With PW91, we obtain for a neutral As vacancy (site 3 of 3) in Ga2Al2As3Sb (R3m) (32-atom cell, from the pure elements) (remark: doubtful: it includes the strain energy of another functional's geometry) a formation energy of 2.84 eV.
With r²SCAN, we obtain for the (010) surface of demicheleite-(I) (BiSI) (Pnma) (8.3 Å film) an E_vac − E_CBM of 3.89 eV. When BiSI (Pnma) is measured, the electron affinity is 4.3 eV (film, nanostructure, UPS ionisation energy minus optical gap).
With PBE+D3, we obtain for ordered CdSe0.25S0.75 (P-43m) a θD from elastic constants of 198.2 K.
Calculations on a Sn_{In} center (site 2 of 3) in In3GaSbBi3 (Pmm2) (8.33% Sn) with DFT-LDA yield a mean density of states in a window of roughly ±0.4 eV centred on EF of 0.366 states/eV per atom.
Calculations on the Ni5Ba2Ge4 (100) surface (C2/m) (10.8 Å film) with PET-OMAD-S (machine-learned potential) yield a surface formation energy of 1.04 J/m2.
With PBEsol+D3(BJ), we obtain for CdBrCl (Cm) a calculated energy band gap of 2.77 eV.
With r²SCAN, we obtain for TlAgTe (Pnma) a lattice parameter a of 8.788 Å, a lattice parameter b of 4.908 Å and a c of 7.929 Å. Experiment gives it a = 8.775, b = 4.867, c = 7.763 Å (diffraction, on the paper's own axes).
Calculations on Al2AsP (P-4m2) with r2SCAN+D3(BJ) yield a volume of 21.5 Å³ per atom.
Calculations on a neutral V_{Al} center in Al2CoO4 spinel (28-atom cell, from the pure elements) with r2SCAN+rVV10 (remark: doubtful: it includes the strain energy of another functional's geometry) yield a formation energy of 8.97 eV.
With r²SCAN, we obtain for Nb2TaCN2 (P3m1) a mean density of states in a window of roughly ±0.4 eV centred on EF of 0.381 states/eV per atom.
With GGA-PBEsol, we obtain for a (010)-oriented slab of ordered WGe0.5Si1.5 (about 12 Å thick ({110} on the underlying tetragonal axes), with Pt for the outermost Ge) an electron work function of 4.88 eV.
With GGA-PBEsol, we obtain for ordered TaAs0.5P0.5 (P-6m2) a K0 of 201 GPa.